Calculated properties

| compound | symmetry | system | lab value | theory | result |
|---|---|---|---|---|---|
| Rh<sub>4</sub>CuAl<sub>3</sub> | Pmmm | Ni<sub>Cu</sub> center, site fraction 1/4 | - | DFT-r2SCAN | lattice constant a 2.969 Å; lattice constant b 4.184 Å; lattice constant c 8.386 Å; mean distance from the doped site to its 14 nearest neighbours 2.729 Å; change in volume per atom -0.209 % |
| Li<sub>4</sub>Ca<sub>2</sub>MgSi<sub>2</sub>N<sub>6</sub> | C2/m | - | a = 5.906, b = 9.817, c = 5.611 Å (single crystal, 293 K, single-crystal X-ray diffraction, on the paper's own axes) | DFT-HSE06 | lattice constant a 5.870 Å; lattice constant b 9.760 Å; lattice constant c 5.589 Å; β of the conventional cell 94.90 ° |
| TiPd<sub>3</sub>Zn<sub>2</sub> | P4/mmm | - | - | DFT-r2SCAN | lattice constant a 2.879 Å; lattice constant c 10.44 Å; density 9.554 g/cm³; mean distance to the nearest neighbour 2.658 Å; shortest distance between two atoms 2.634 Å |
| Ba4AsSe2 | Cmcm | Al substituting for As, 25% Al | - | DFT-r2SCAN | lattice constant a 4.680 Å; lattice constant b 15.29 Å; lattice constant c 15.71 Å; mean distance from the doped site to its 6 nearest neighbours 3.550 Å; change in volume per atom 2.207 % |
| ordered Mg<sub>0.5</sub>Cd<sub>0.5</sub>S | P3m1 | In<sub>Cd</sub> center (site 2 of 3), site fraction 1/9 | - | DFT-r2SCAN | lattice constant a 4.101 Å; lattice constant c 20.00 Å; mean distance from the doped site to its 4 nearest neighbours 2.590 Å; change in volume per atom 1.002 % |
| Nb<sub>2</sub>Cu<sub>3</sub>Si | P6<sub>3</sub>/mmc | Ta<sub>Nb</sub> center, site fraction 1/12 | - | DFT-r2SCAN | lattice constant a 4.887 Å; lattice constant c 7.841 Å; mean distance from the doped site to its 16 nearest neighbours 2.875 Å; change in volume per atom -0.082 % |
| Ti<sub>7</sub>Cu<sub>3</sub>Al<sub>4</sub> | P4mm | Nb<sub>Ti</sub> center (site 3 of 7), x_Nb = 7.14% | - | DFT-r2SCAN | lattice constant a 2.802 Å; lattice constant c 27.13 Å; mean distance from the doped site to its 12 nearest neighbours 2.752 Å; change in volume per atom 0.360 % |
| NbRh<sub>4</sub>Al<sub>5</sub> | P4/mmm | - | - | DFT-r2SCAN | lattice constant a 2.961 Å; lattice constant c 15.84 Å; density 7.643 g/cm³; mean distance to the nearest neighbour 2.599 Å; shortest distance between two atoms 2.569 Å |
| Ti<sub>2</sub>CrCo | P4/mmm | - | - | DFT-r2SCAN | lattice constant a 2.970 Å; lattice constant c 6.005 Å; density 6.479 g/cm³; mean distance to the nearest neighbour 2.578 Å; shortest distance between two atoms 2.575 Å |
| TiPdSi | P-62m | - | - | DFT-r2SCAN | lattice constant a 6.411 Å; lattice constant c 3.730 Å; density 6.842 g/cm³; mean distance to the nearest neighbour 2.507 Å; shortest distance between two atoms 2.420 Å |
| Ba<sub>2</sub>Ag | - | (100)-oriented slab, approximately 12 Å thick | - | DFT-PBEsol | lattice constant a 4.047 Å; lattice constant b 14.71 Å; mean distance to the nearest neighbour 3.364 Å; height between the outermost atoms 10.13 Å |
| ZrTa5Ru6 | P2/m | - | - | DFT-r2SCAN | lattice constant a 4.524 Å; lattice constant b 6.170 Å; lattice constant c 7.070 Å; density 13.90 g/cm³; mean distance to the nearest neighbour 2.692 Å; β of the conventional cell 104.1 ° |